| formula | space group | system | lab value | method | remark | work function φ [eV] |
|---|---|---|---|---|---|---|
| HfO4W (010) | Cmmm | t_film = 6.9 Å | - | WC | - | 3.5 |
| Fe (111) | Fm-3m | t_film = 5.9 Å | Fe (Im-3m): work function = 4.81 eV ((111) face) | DFT-r2SCAN | doubtful | 5.3 |
| ordered Sn0.5Ge0.5Te2 | - | atomically thin sheet | - | DFT-PBE | - | 5.1 |
| C11b NbSi2 (100) | I4/mmm | t_film = 6.6 Å | NbSi2 (P6222): work function = 4.34 eV | DFT-PBE | - | 4.3 |
| Hg2La (11-20) | P6/mmm | t_film = 12.5 Å | - | DFT (LDA) | - | 4.2 |
| InSSe2Y | - | point defect Ca_Y in a sheet, dopant: Ca, 25% | - | WC | doubtful | 7.2 |
| FeNiB2 | P21/m | (010) surface, 6.0 Å film | - | DFT-PBE | - | 5.3 |
| Bi3Sr | - | slab cut parallel to the (111) plane, thickness of about 12 Å, with substitution of the outermost Bi by P | - | PW91 | - | 3.8 |
| 1T-NbS2 | P-3m1 | atomically thin sheet, 1-layer | - | optB88-vdW | - | 5.5 |
| LiNiSSe (11-20) | P3m1 | t_film = 5.2 Å | - | DFT-PBE | - | 4.8 |
| beta-LiAl | Fd-3m | (110) surface, 11.2 Å film | - | DFT-PBEsol | - | 4.1 |
| Si2W | - | slab cut parallel to the (110) plane, around 11 Å in thickness | - | DFT-PBE | - | 4.3 |
| AgCdLi2 | - | slab cut parallel to the (110) plane, thickness of about 9 Å, with substitution of the outermost Ag by Hg | - | DFT-PBE | - | 3.8 |
| W6Cr7 | R-3m | (10-11) surface, 8.2 Å film | - | DFT-PBE | doubtful | 4.4 |
| Si2CGe | P3m1 | (11-20) surface, 5.2 Å film | - | optB88-vdW | - | 5.2 |
| ThPd | Pnma | (001) surface, 11.6 Å film | - | DFT-PBEsol | - | 3.1 |